{"formula": "Al₂NiRu", "sg": "P4/mmm", "xc": "r2SCAN", "remark": "without LO-TO splitting", "top zone-centre optical mode [1/cm]": 391}
{"formula": "ordered Mg₀.₅Zn₀.₅O", "sg": "P3m1", "case": "biaxial ε∥ = +0.75%, (0001) plane", "xc": "HSE06@PBE", "calculated direct gap Eg,dir [eV]": 3.587, "expt.": "Mg0.5Zn0.5O (alloy, P63mc): band gap = 4.5 eV (film)"}
{"formula": "antifluorite Li2S", "sg": "Fm-3m", "case": "-2% uniaxial strain along [111]", "xc": "PBE", "calculated VBM–CBM gap [eV]": 3.33}
{"formula": "hcp Zn", "sg": "P63/mmc", "xc": "PET-OMAD-S (machine-learned potential)", "V/N [Å3/atom]": 14.2, "expt.": "volume = 15.21 Å³/atom (diffraction)"}